| formula | symmetry | system | method | remark | result | measured |
|---|---|---|---|---|---|---|
| ZrCuSi2 | P4/nmm | - | HSE06 hybrid DFT | - | lowest ω_opt(Γ) (< 0 if imaginary) 144.0 cm-1 | - |
| rhombohedral TiMo6 | #166 | same cell size and shape as VMo6 | r2SCAN meta-GGA | - | resistivity ρ at 300 K 6.3 μΩ cm | - |
| YPt2Zn | P4/mmm | - | HSE06 hybrid DFT | without LO-TO splitting | highest optical phonon frequency at Γ 208 cm-1 | - |
| YCu4Zn2 | I4/mmm | - | SevenNet-0 (machine-learned potential) | - | lowest ω_opt(Γ) (< 0 if imaginary) 88.10 cm-1 | - |
| Zr3TiBi2As2 | P3m1 | - | r2SCAN meta-GGA | - | V/N 22.3 Å³/atom | - |
| monoclinic Be2TeO | #8 | - | r2SCAN meta-GGA | - | average electron effective mass 0.84 m_e | - |
| tetragonal K2PdCl4 (potassium chloropalladite) | #123 | - | LAK | - | calculated direct band gap 1.707 eV | optical gap = 1.83 eV (single crystal, 8 K, optical absorption) |
| monoclinic CuBSSe | #9 | - | r2SCAN meta-GGA | - | mh* (harmonic average over directions) 0.400 m_e; G_VRH 60.70 GPa; E_VRH 153.7 GPa; Hill-averaged Poisson ratio 0.266; longitudinal wave speed cL in a polycrystal 6.175 km s⁻¹ | - |
| tetragonal Cr6ZnSi | #123 | - | DFT-LDA | - | electronic DOS in a window of about ±0.2 eV centered on the Fermi energy 0.924 states/eV per atom; maximum atom-resolved spin moment 0.000 μ_B | - |
| monoclinic Ir2Ag5 | #12 | - | DFT (PBEsol) | - | electronic DOS in a window of about ±0.2 eV centered on the Fermi energy 0.851 states/eV per atom; G_VRH 46.63 GPa; E_VRH 126.8 GPa; Hill-averaged Poisson ratio 0.360; longitudinal wave speed cL in a polycrystal 3.941 km s⁻¹; shear sound speed (polycrystalline) 1.843 km s⁻¹ | - |
| cubic IrPt3Sn8 | #221 | - | HSE06 hybrid DFT | - | B0 111 GPa | - |
| tetragonal InGaB2N4 | #121 | - | vdW-DF2 | - | V/N 9.9 Å³/atom | - |
| Cs2BiSbN2 | Cm | - | r2SCAN meta-GGA | - | ρ_calc 4.616 g/cm3; mean nearest-neighbour (NN) spacing 2.504 angstrom; average distance between Bi and its 3 nearest neighbours 3.093 angstrom; average distance between Sb and its 3 nearest neighbours 3.093 angstrom | - |
| rhombohedral AuBiS2 | #166 | - | HSE06 hybrid DFT | - | calculated band gap 1.34 eV | - |
| cubic NbFe2In | #225 | - | MACE-MPA-0 (machine-learned potential) | - | longitudinal wave speed cL in a polycrystal 5.420 km s⁻¹; shear sound speed (polycrystalline) 2.997 km s⁻¹; elastic Debye temperature θD 403.8 K | - |
| tetragonal Ca2PtIn | #123 | - | HSE06 hybrid DFT | doubtful: it relaxed to a cell whose proportions differ from the given one's by over 8% | lowest ω_opt(Γ) (< 0 if imaginary) 65.21 cm-1 | - |